DFT results

## SnTeS<sub>4</sub> (P-1, no. 2)
SevenNet-l3i5+D3(BJ) (machine-learned potential) results
V/N: 23.5 A^3/atom

## WSn2O6 (P42/mnm)
r2SCAN meta-GGA results
V/N: 12.2 A^3/atom

## titanium tin platinum selenide TiSnPtSe<sub>6</sub> (Cm, no. 8), at the lattice parameters of TiSnPtS<sub>6</sub>
DFT-LDA results
calculated direct band gap: 0.365 eV

## gahnite (ZnAl<sub>2</sub>O<sub>4</sub>), +1.2% (111) biaxial strain
evGW0@PBEsol results
calculated direct band gap: 6.620 eV

## strontium copper oxide SrCu<sub>2</sub>O<sub>4</sub> (I4<sub>1</sub>/a, no. 88)
SevenNet-0 (machine-learned potential) results
C<sub>44</sub>: 38.00 GPa
Hill-averaged Poisson ratio: 0.355
aggregate compressional wave velocity V<sub>P</sub>: 5.355 km/s
aggregate shear-wave velocity V<sub>S</sub>: 2.541 km/s
Debye temperature Θ<sub>D</sub> from the average sound velocity: 367.4 K

## Sc<sub>3</sub>CoAg<sub>2</sub> intermetallic (Cmmm, no. 65), +2.4% (001) biaxial strain
DFT-LDA results
near-Fermi-level density of states (DOS, window half-width ≈ 0.4 eV): 0.776 states/eV per atom
energy difference ΔE with respect to the unstrained lattice: 8.384 meV per atom
mean in-plane stress (negative in compression): 3.227 GPa

## MnGe (P213)
HSE12s results
calculated energy gap: 0.00 eV
observed: band gap = 0 eV (a metal, no gap)

## RbYO2 (R-3m)
optB88-vdW results
V/N: 17.2 A^3/atom

## Sn<sub>2</sub>Si<sub>4</sub>GeC (Pm, no. 6)
r2SCAN meta-GGA results
V/N: 20.9 A^3/atom

## magnesium molybdenum fluoride MgMoF<sub>6</sub> (P-31c, no. 163), +1.6% (0001) biaxial strain
DFT (PBEsol) results
net magnetic moment μ: 0.25 μB/atom

## Cd<sub>3</sub>SbCl<sub>3</sub> (Pm, no. 6)
PET-OMat-S (machine-learned potential) results
bulk modulus B<sub>0</sub>: 14 GPa

## Li<sub>2</sub>BeSiTe<sub>4</sub> (P1, no. 1), +1.5% (001) biaxial strain
PBEsol+D3 results
effective mass of electrons: 0.51 mₑ

## BeHgZn2S3Se (Cm)
PET-OMat-S (machine-learned potential) results
G<sub>H</sub>: 26.64 GPa
Young's modulus (Voigt–Reuss–Hill average): 69.85 GPa
Hill-averaged Poisson ratio: 0.311
aggregate compressional wave velocity V<sub>P</sub>: 4.373 km/s
aggregate shear-wave velocity V<sub>S</sub>: 2.289 km/s
Debye temperature Θ<sub>D</sub> from the average sound velocity: 276.1 K

## NbNi (Pmma)
TM results
near-Fermi-level density of states (DOS, window half-width ≈ 0.2 eV): 1.115 states/eV per atom
mean Fermi velocity ⟨v<sub>F</sub>⟩: 2.919 10⁵ m/s

## yttrium palladium germanide Y<sub>2</sub>PdGe (P2<sub>1</sub>/m, no. 11)
DFT (PBEsol) results
formation energy per atom: -0.93 eV per atom

## ZrRhGa intermetallic (P6<sub>3</sub>/mmc, no. 194)
WC results
near-Fermi-level density of states (DOS, window half-width ≈ 0.2 eV): 0.664 states/eV per atom